DFT results

LDA run on hexagonal titanium monoxide (#189) finished: average volume per atom = 9.8 Å³/atom; vs measured: TiO (Fm-3m): volume 9.11 Å³/atom (diffraction)
PBEsol run on Al4PAs2Sb (Pmm2) finished: speed of sound (longitudinal, polycrystalline) = 5.770 km/s, aggregate shear-wave velocity V_S = 3.232 km/s, Θ_D (elastic) = 372.8 K
r²SCAN run on trigonal IO6RhSr (#149) finished: hole effective mass m_h* harmonically averaged over directions = 3.545 m_e
HSEsol run on orthorhombic Al2GaN4Sc (#65), external pressure of 12 GPa finished: calculated minimum vertical band gap = 3.496 eV
r²SCAN+SOC run on trigonal C6Hf2VW3 (#156) finished: ΔE_f = -0.37 eV per atom
r²SCAN run on Sc2NbVSi2 (P-4m2) (remark: doubtful) finished: largest single-site spin moment (m_max) = 0.350 μ_B
PBEsol run on monoclinic AuCuRb2Se2 (#12), -2% [001] uniaxial strain finished: static ε_r = 8.7
LDA run on tetragonal As2CoLaRu (#119) finished: ΔE_f = -0.76 eV per atom